Na2CaOF2 in P4/mmm, no. 123, neutral missing Ca atom, supercell size: 24 atoms by PBE -> average outward relaxation of the first-neighbor shell around the defect 0.183 angstrom, maximum atomic displacement in the host lattice 0.520 angstrom
Al3As2Sb in P3m1, no. 156, (11-20) slab, 4.1 Å thick film by PET-OMat-S+D3(BJ) (machine-learned potential) -> specific surface energy 0.7 J/m^2
zinc(II) chloride (ZnCl2) in R-3m, no. 166, nanosheet, number of layers: 3 by HSE06@PBE -> VBM depth below vacuum 8.8 eV
calcite calcium carbonate in R-3c, no. 167, neutral missing O atom, 30-atom supercell, referenced to the pure elements by revTPSS (remark: doubtful: it includes the strain energy of another functional's geometry) -> E_f 4.5 eV
4H-zinc monosulfide, Cd replacing Zn (site 1 of 2), substitution level 1/16 by HSE06 -> theoretical largest energy gap near the Fermi level 3.162 eV, theoretical occupied-unoccupied gap 3.162 eV [measured: undoped ZnS (4H, P63mc): band gap 3.85 eV]
vanadium trichloride (VCl3) in R-3, no. 148, nanosheet, layer number N = 1 by LDA -> magnetic moment per atom 0.5 Bohr magnetons per atom
perovskite lanthanum scandium oxide by MACE-MPA-0 (machine-learned potential) -> mean atomic volume 14 A^3/atom [measured: volume 13.31 Å³/atom (diffraction)]
FeB-type hafnium monosilicide, (100) slab, 13.6 Å thick film by MACE-MPA-0 (machine-learned potential) -> specific surface energy 2.3 J/m^2
magnesium orthogermanate (Mg2GeO4) in P-3m1, no. 164, neutral missing Mg atom (site 2 of 2), supercell size: 28 atoms by PBE -> net spin magnetization integrated over the cell 2 μ_B, maximum local spin moment 0.274 μ_B
rock-salt cadmium monoxide, (001) slab, 7.2 Å thick film by PBE (remark: doubtful) -> electron work function 4.9 eV
zirconium(IV) oxide (ZrO2) in C2/m, no. 12 by PBE -> theoretical largest energy gap near the Fermi level 4.352 eV, theoretical occupied-unoccupied gap 4.352 eV [measured: ZrO2 (phase not stated): band gap 5.8 eV (indirect)]
ordered Cd0.25Zn0.75Te in Pm, no. 6 by PBEsol -> average nearest-neighbor distance around Zn (CN = 4) 2.641 angstrom